DFT results

## Sn2S3Te [Pm]
HSE06+D3(BJ) results
calculated band-gap energy: 0.46 eV

## LuNaSSe [R-3m]
PET-OMAD-S (machine-learned potential) results
lowest zone-center optical phonon frequency (negative if imaginary): 51.26 cm-1

## SrMgZn2 [R-3m]
GGA-PBEsol results
Debye temperature derived from elastic moduli: 233.8 K

## Li7O2Cl3 [I4/mmm], at p = 3 GPa
GGA-PBEsol results
volume: 11.7 Å³/atom

## AgCuIn2Te4 [I-42m]
B3LYP results
calculated band-gap energy: 0.79 eV

## AgIn4AlSe8 [P-42m]
optPBE-vdW results
formation enthalpy: -0.56 eV per atom

## TiSiO4 [P2/c]
GGA-PBEsol results
calculated band-gap energy: 2.29 eV

## tetradymite Bi2Te2S, under uniaxial strain of -3% in the [11-20] direction
r²SCAN+rVV10+SOC results
volume: 31.4 Å³/atom
experiment: unstrained Bi2Te2S (R-3m): volume = 32.29 Å³/atom (diffraction)

## Au2GaSb [R3m]
GGA-PBEsol results
lowest zone-center optical phonon frequency (negative if imaginary): 63.71 cm-1
phonon-limited in-plane resistivity ρab at 300 K: 15.19 uOhm cm
phonon contribution to the c-axis resistivity at 300 K: 17.57 uOhm cm
λe-ph: 0.682
electron mean free path λ (300 K): 7.050 nm

## NbMo3 [P4_2/mmc]
DFT-LDA results
DOS within ~0.2 eV of EF: 0.754 states/eV per atom

## RbTlO [R3m]
MS0 results
volume: 24.7 Å³/atom

## chalcopyrite CuBSe2 [I-42d], -1.5% uniaxial strain along [110]
GGA-PBEsol results
remark: without LO-TO splitting
highest phonon wavenumber at q = 0 (without LO–TO splitting): 591 cm-1

## LiGaSn2O6 [R3]
SevenNet-0+D3(BJ) (machine-learned potential) results
volume: 11.1 Å³/atom

## Ti3Pt2PdCu2Al [Amm2]
PBEsol+DMFT results
largest long-lived d-shell local moment in the paramagnetic state: 0.275 μB
largest instantaneous d-shell magnetic moment: 1.646 μB
quasiparticle mass enhancement: 1.211

## Ga2AlIn2N5 [R3m]
r²SCAN results
volume: 12.8 Å³/atom

## Nb6Mn4AgPd [I4/mmm]
HSE results
calculated band-gap energy: 0.00 eV

## MgNiO2 [Pmmm]
AM05 results
net spin moment: 0.00 Bohr magnetons per atom

## W2MoGeC4 [P3m1], cell parameters taken from W2MoSiC4
r²SCAN+rVV10 results
calculated band-gap energy: 0.00 eV

## Cd3In2GaP3Se3 [Cm], +1.6% (010) biaxial strain, out-of-plane dimension fixed
GGA-PBEsol results
lowest zone-center optical phonon frequency (negative if imaginary): 46.49 cm-1

## InCuHfSe3 [Cmcm]
HSE03 results
calculated band-gap energy: 0.58 eV

## Cs2TaOI4Br [I4mm]
r²SCAN+D3(BJ)-ATM results
remark: without LO-TO splitting
highest phonon wavenumber at q = 0 (without LO–TO splitting): 944 cm-1

## ZrTaC2 [P4mm]
PET-OMAD-S (machine-learned potential) results
volume: 11.7 Å³/atom

## Sc3Au2Sn3 [P-62m]
PET-OMat-S (machine-learned potential) results
remark: without LO-TO splitting
highest phonon wavenumber at q = 0 (without LO–TO splitting): 213 cm-1

## YPt4CuGa2 [P4/mmm]
r²SCAN+SOC results
formation enthalpy: -0.65 eV per atom

## MgHgS2 [P-4m2], -3% uniaxial strain along [100]
PET-OMAD-S (machine-learned potential) results
volume: 23.6 Å³/atom

## Hf2InS [R3m], on the lattice of Ti2InS
HSE results
DOS within ~0.2 eV of EF: 0.333 states/eV per atom
avg. Fermi velocity vF: 5.823 10⁵ m/s

## KMgTlF4 [I4mm]
B3PW91 results
calculated Eg^dir: 5.569 eV

## Ti2Mn2Ru [R-3m]
GGA-PBEsol results
transverse elastic wave velocity in the polycrystal: 2.627 km/s
Debye temperature derived from elastic moduli: 376.8 K

## ferroelectric LiNbO3 [R3c]
GGA-PBEsol results
remark: without LO-TO splitting
highest phonon wavenumber at q = 0 (without LO–TO splitting): 877 cm-1
experiment: LiNbO3 (R-3): highest zone-centre phonon = 738 cm⁻¹ (powder, Raman scattering)

## MnPd8 [I4/mmm]
HSEsol results
volume: 14.5 Å³/atom

## Tl2H2I3Br [Fmm2]
HISS results
remark: without LO-TO splitting
highest phonon wavenumber at q = 0 (without LO–TO splitting): 1816 cm-1

## Cd4ZnSe2Te3 [R3m], cell parameters taken from Hg4ZnSe2Te3
HSE03 results
calculated band-gap energy: 0.77 eV